First-principles data

As3Br3Ca2Si2 (Cm) / PET-OMat-S (machine-learned potential) / volume: 28.5 Å³/atom
Al3GaP4 (P-43m) / DFT-r2SCAN / density: 2.788 g/cm³ / mean distance to the nearest neighbour: 2.368 Å / lattice constant a: 5.469 Å / mean distance from Al to its 4 nearest neighbours: 2.367 Å / mean distance from Ga to its 4 nearest neighbours: 2.371 Å
CdMg3O6Zn2 (P3m1) / DFT-PBEsol / hole mass (harmonic mean over directions): 1.194 m_e / shear modulus (Hill average): 79.49 GPa / Young's modulus (Hill average): 205.2 GPa / Poisson's ratio (Hill average): 0.290 / longitudinal speed of sound in a polycrystal: 6.886 km/s / transverse speed of sound in a polycrystal: 3.742 km/s
O4SiSn (P-42_1m), (100) surface plane, 6.8 Å thick layer / PBEsol+D3(BJ) / computed band gap: 2.16 eV
Mg2O5Zn3 (C2/m), (100) surface plane, 6.8 Å thick layer / DFT-PBE / computed band gap: 1.31 eV [lab value: Zn0.6Mg0.4O (alloy, wurtzite, P63mc): optical gap 4.35 eV (film, 298 K, approximate, excitonic absorption edge, barrier layers, optical transmittance)]
Cd2HgS2Se (P3m1), (11-20) surface plane, 4.2 Å thick layer / PBE+D4 / electron affinity: 3.92 eV
spodumene (AlLiO6Si2) / DFT-PBEsol (remark: doubtful) / hole mass (harmonic mean over directions): 1.984 m_e
BO4Sb (I-4), (100) surface plane, 7.2 Å thick layer / DFT-r2SCAN / mean distance to the nearest neighbour: 1.519 Å / distance between the film's outermost nuclei: 6.013 Å / shortest distance between two atoms: 1.374 Å
Cd5MgTe6 (P3m1), substitutional Zn on the Cd site (site 4 of 5), 1-in-15 replacement / DFT-r2SCAN / lattice constant a: 4.604 Å / lattice constant c: 22.64 Å / mean distance from the doped site to its 4 nearest neighbours: 2.677 Å / change in volume per atom: -1.159 %
wurtzite indium phosphide (P6_3mc), (11-20) surface plane, 4.2 Å thick layer / DFT-r2SCAN / electron affinity: 3.50 eV [lab value: InP (zincblende, F-43m): electron affinity 4.38 eV]
alpha-lithium aluminate, neutral Al on the Li site, 64 atoms per supercell, pure elements as reference / AM05 (remark: doubtful: it includes the strain energy of another functional's geometry) / formation energy: 6.28 eV
Co2HfSi2 (I4/mmm), (100) surface plane, 5.5 Å thick layer / PET-OMat-S (machine-learned potential) / surface energy: 2.45 J/m2
BrGe2P (Pmn2_1), freestanding sheet, 1 monolayer / rev-vdW-DF2 / computed band gap: 1.21 eV
LiNaNb2O6 (R3) / DFT-PBE (remark: doubtful: it includes the strain energy of another functional's geometry) / formation energy: -2.50 eV/atom
rhombohedral bismuth telluride (R-3m), freestanding sheet, 2 layers thick / r2SCAN+D4 / cleavage energy: 0.25 J/m2
AuCo3 (Pm-3m) / DFT-PBEsol / bulk modulus: 214 GPa